Calculated properties

band alignment in G0W0 (on r2SCAN's bands) run on Ca3Ga2N4 (space group C2/c), (101) surface (remark: about 1.2 eV less on a face of like energy) finished: G0W0 ionization potential = 4.12 eV, G0W0 electron affinity = 0.64 eV, E(O2/H2O) − E_VBM (G0W0, pH 7) = -1.13 eV, limiting driving force for water splitting at pH 7 on the most stable surface (G0W0) = -1.13 eV
r2SCAN meta-GGA run on ordered MgSe0.5S0.5 (space group I-42d, no. 122) finished: G-modulus = 19 GPa, elastic modulus (E) = 52 GPa
r2SCAN meta-GGA run on Mg2CdZn2S5 (space group Cmc2_1, no. 36) finished: total magnetic moment per atom = 0.00 μB per atom
r2SCAN meta-GGA run on K2MnP2 (space group Ibam) (remark: the magnetic order is undecided) finished: total magnetic moment per atom = 0.60 μB per atom
r2SCAN+U run on CaV3O8 (space group C2/m, no. 12) finished: density = 3.34 g/cc, E_compound − E_competing phases = 18 meV/atom
HSE06 hybrid DFT run on Cu3VTe2Se2 (space group Cmm2) finished: calculated bandgap = 1.20 eV
r2SCAN meta-GGA run on VMo4Si3 (space group I4/mcm, no. 140) finished: average volume per atom = 13.9 Å3/atom
r2SCAN meta-GGA run on Nb3GeC (space group Cmcm, no. 63) finished: total magnetic moment per atom = 0.00 μB per atom
r2SCAN meta-GGA run on MAB phase Mn2AlB2 finished: G-modulus = 140 GPa, elastic modulus (E) = 314 GPa [experiment: shear modulus = 102 GPa (with 9 to 12 vol% of impurity phases, at 300 K, by resonant ultrasound spectroscopy, on a polycrystal), Young's modulus = 243 GPa (with 9 to 12 vol% of impurity phases, at 300 K, by resonant ultrasound spectroscopy, on a polycrystal)]
HSE06 hybrid DFT run on GaAlTe3 (space group Cc, no. 9) finished: calculated direct band gap = 1.83 eV, bandgap calculated with spin–orbit coupling (SOC) = 1.24 eV, density = 4.94 g/cc, E_compound − E_competing phases = 11 meV/atom
r2SCAN meta-GGA run on K3Au3Ga (space group C2/m, no. 12) finished: density = 6.41 g/cc, E_compound − E_competing phases = 19 meV/atom, cohesive energy of the solid = 2.56 eV per atom, total density of states (TDOS) at E_F = 0.35 per eV per atom
the study of a defect (r2SCAN, against HSE06's band edges) run on marcasite FeTe2 (space group Pnnm, no. 58), substitutional Au impurity at the Fe site (Au(Fe)) finished: mid-gap defect formation energy in the most favourable chemical-potential limit = 1.46 eV
r2SCAN meta-GGA run on Fe8N (space group Fm-3m, no. 225) finished: density = 7.48 g/cc, cohesive energy of the solid = 4.60 eV per atom, total density of states (TDOS) at E_F = 1.04 per eV per atom [experiment: Fe8N (α'', I4/mmm): density = 7.41 g/cm³]
the study of doping limits (r2SCAN+rVV10, against HSE06's band edges) run on Ag2In2TeSe3 (space group C2, no. 5) finished: E_CBM − E_pin for n-type doping = -0.041 eV, Fermi-level limit for hole doping, measured upward from the top of the valence band = 0.13 eV
r2SCAN meta-GGA run on Ni2TiSi (space group P6_3/mmc, no. 194) finished: B_0 = 200 GPa
r2SCAN meta-GGA run on ScGaO3 (21-30) surface (space group P6_3cm, no. 185) finished: specific surface energy = 1.29 J/m^2